GaBNP (P3m1) by rev-vdW-DF2 => E_form -0.36 eV per atom
Sc5Al3N8 (C2/m) by PBEsol (remark: doubtful) => average electron effective mass 0.31 m_0
monoclinic Ba2BiTaO6 by PBE => E_form -2.54 eV per atom
Ti2Nb2Si3Ge (Pmm2) by PBEsol => unit-cell edge length a 3.568 Å, b lattice parameter 4.529 Å, cell length c 7.512 Å, density 5.998 g/cm^3, mean nearest-neighbour (NN) spacing 2.556 Å
ordered Hf0.5Ti0.5O2 (Pmn21), at a pressure of 10 GPa by PBE => hole eff. mass (directional harmonic avg.) 1.965 m_0
rhombohedral aluminum carbide by PBEsol => volume 11.5 Å3/atom [measured: volume 11.42 Å³/atom (diffraction)]
Ga (I-43d), -1.6% uniaxial strain along [111] by r2SCAN => volume 17.8 Å3/atom [measured: unstrained Ga (Cmcm): volume 18.68 Å³/atom (257 K, diffraction)]
CsPtNiF6 (Imma) by PBE+U => E_form -2.18 eV per atom
KLaSn2Se6 (P4/mmm) by PET-OMat-S (machine-learned potential) => K0 43 GPa
Mg3Al2N4 (C2/c), uniaxial strain ε = -1.2% along [100] by r2SCAN0 => calculated energy band gap 5.29 eV
Ga2SeS (R3m) by r2SCAN+D3(BJ) => volume 23.0 Å3/atom
SnF4 (I4/mmm) by SCAN => average electron effective mass 0.56 m_0
La4O3S3 (P2/m), at 3 GPa by PBEsol (remark: doubtful) => hole eff. mass (directional harmonic avg.) 0.623 m_0
AgCu (P4/mmm), uniaxial strain ε = +3% along [001] by r2SCAN (remark: doubtful: the k-mesh, or the interpolation on it, may be too coarse) => unit-cell edge length a 2.743 Å, cell length c 3.867 Å
ordered Cd0.5Hg0.5Te (P3m1), +2.4% [1-100] uniaxial strain, lateral dimensions fixed by PBE => strain energy Es 3.029 meV per atom, applied uniaxial stress (σ > 0 for tension) 1.203 GPa
ordered W0.5Mo0.5Si2 (C2/m), uniaxial strain ε = -1.5% along [001] by PBEsol => calculated energy band gap 0.00 eV
PbTiO3 (Amm2) by PBEsol => lowest zone-center optical phonon frequency (negative if imaginary) 54.19 cm^-1, mean electronic dielectric constant ε∞ 7.540, n∞ (orientational average) 2.746 [measured: PbTiO3 (P4mm): electronic permittivity 7 (300 K), refractive index 2.668 (ceramic, at 633 nm)]
Tl3VSe4 (I-43m), (001) in-plane biaxial strain of -4.5% by PBEsol => density 7.716 g/cm^3, mean nearest-neighbour (NN) spacing 2.569 Å, shortest Se–neighbor distance in the first coordination shell 2.270 Å, distance from Se to its farthest first-shell neighbor 2.270 Å, out-of-plane strain ε⊥ for the (001) orientation 3.357 %
W2SSe3 (Pmn21), -2.25% biaxial strain in the (001) plane by PBE+D3(BJ) (remark: doubtful) => average electron effective mass 0.40 m_0
lithium bismuthide (Li3Bi) (P63/mmc) by LDA => volume 19.7 Å3/atom
WReSe4 (P-6m2) by PBEsol => magnetic moment per atom 0.00 μB per atom
ordered Hg0.5Zn0.5Se (R3m) by Stillinger-Weber (force field) => volume 25.3 Å3/atom
Pd2Ni2GeSi3 (Pm) by SCAN => calculated energy band gap 0.00 eV
ThCr2Si2-type KNi2Se2 (I4/mmm) by PBE => unit-cell edge length a 3.962 Å, cell length c 13.10 Å, density 5.076 g/cm^3, mean nearest-neighbour (NN) spacing 2.590 Å, shortest Ni–neighbor distance in the first coordination shell 2.384 Å, distance from Ni to its farthest first-shell neighbor 2.384 Å [measured: a = 3.904, c = 13.443 Å (diffraction)]
BaSnF6 (P2/m) by r2SCAN => average electron effective mass 0.68 m_0
AlBN2 (Amm2) by rev-vdW-DF2 => average electron effective mass 0.44 m_0
kyanite (Al2SiO5), uniaxial strain ε = +2% along [001] by PET-MAD-S 1.6 (machine-learned potential) => volume 9.3 Å3/atom [measured: unstrained Al2SiO5 (P-1): volume 9.17 Å³/atom (298 K, diffraction)]
InPb4Te5 (I4/mmm), uniaxial strain ε = -3% along [100] by PBEsol => volume 32.3 Å3/atom
SnSi6C7 (R3m), uniaxial strain ε = +1.5% along [1-100] by GFN1-xTB (tight binding) => calculated Eg (direct) 2.509 eV
MgZn3O4 (Amm2), -2.4% uniaxial strain along [010] by r2SCAN => unit-cell edge length a 3.218 Å, b lattice parameter 6.298 Å, cell length c 9.278 Å, density 5.023 g/cm^3, mean nearest-neighbour (NN) spacing 1.963 Å, shortest O–neighbor distance in the first coordination shell 1.956 Å
A15 V3Si (Pm-3n), +1% biaxial strain in the (001) plane by PET-OMat-S (machine-learned potential) => volume 13.1 Å3/atom [measured: unstrained V3Si (Pm-3n): volume 13.30 Å³/atom (diffraction)]
YMn3Nb3Ge6 (P6mm), +1.6% biaxial strain in the (0001) plane by vdW-DF-C09 => density of states within about 0.4 eV of the Fermi energy 0.513 states/eV per atom, spin polarization near EF 7.38 %, max. atomic spin moment ms 2.148 Bohr magnetons